First-principles data

r2SCAN+D3(BJ) run on Zr4I4BrCl3 in #1 finished: volume = 28.8 Å³ per atom
PET-OMat-S+D3(BJ) (machine-learned potential) run on Na2ScSbS4 in #10 finished: volume = 20.8 Å³ per atom
GGA-PBEsol run on Pt7Ag2 in #162 finished: volume = 15.3 Å³ per atom
N12 run on Ti2IrCo2NiAl2 in P-4m2 finished: volume = 12.6 Å³ per atom
MACE-MPA-0 (machine-learned potential) run on MnIr2Co in #119 finished: volume = 13.1 Å³ per atom
r2SCAN+rVV10 run on Ba2Sr3Pd in #71 finished: volume = 49.8 Å³ per atom
GGA-PBEsol run on Cr3C2 in #63 finished: volume = 8.7 Å³ per atom [experiment: Cr3C2 (Pnma): volume 8.98 Å³/atom (diffraction)]
r²SCAN run on Ti2V2Si2C in Cm finished: volume = 13.3 Å³ per atom
PET-MAD-S 1.6 (machine-learned potential) run on SrRuRhP2 in #119 finished: volume = 18.8 Å³ per atom
r²SCAN run on Ca2Co3O8 in #12 finished: volume = 11.1 Å³ per atom
r2SCAN+SOC run on Y4BS3 in #65 finished: volume = 21.0 Å³ per atom
GGA-PBEsol run on Ti5WZn2 in #139 finished: volume = 15.5 Å³ per atom
r²SCAN run on H2MnOCl2 in #62 finished: volume = 15.9 Å³ per atom [experiment: volume 16.02 Å³/atom (298 K, diffraction)]
HSE run on CsZnAs in C2/m finished: volume = 33.9 Å³ per atom
PET-OMat-S (machine-learned potential) run on CuNiCo6Al4 in #139 finished: volume = 11.4 Å³ per atom
r²SCAN run on AuAg3 in #63 finished: volume = 17.4 Å³ per atom
GGA-PBEsol run on ZrIrAs in #189 finished: volume = 16.4 Å³ per atom
SevenNet-0 (machine-learned potential) run on MgZn3S2Te2 in #6 finished: volume = 25.5 Å³ per atom
GGA-PBEsol run on double perovskite Ba2YOsO6 (remark: not the ground state) finished: volume = 14.4 Å³ per atom
vdW-DF run on Rb2TiBr2Cl4 in #139 finished: volume = 32.0 Å³ per atom
PET-OMAD-S (machine-learned potential) run on Cs3Rb2AuSb2 in R-3m finished: volume = 41.2 Å³ per atom
EAM (force field) run on Pd3Al in P4/mbm (remark: doubtful) finished: volume = 15.2 Å³ per atom
PET-OMat-S (machine-learned potential) run on RhCo in #99 finished: volume = 12.6 Å³ per atom
BEEF-vdW run on ordered PtSe0.25S0.75 in #221 finished: volume = 17.1 Å³ per atom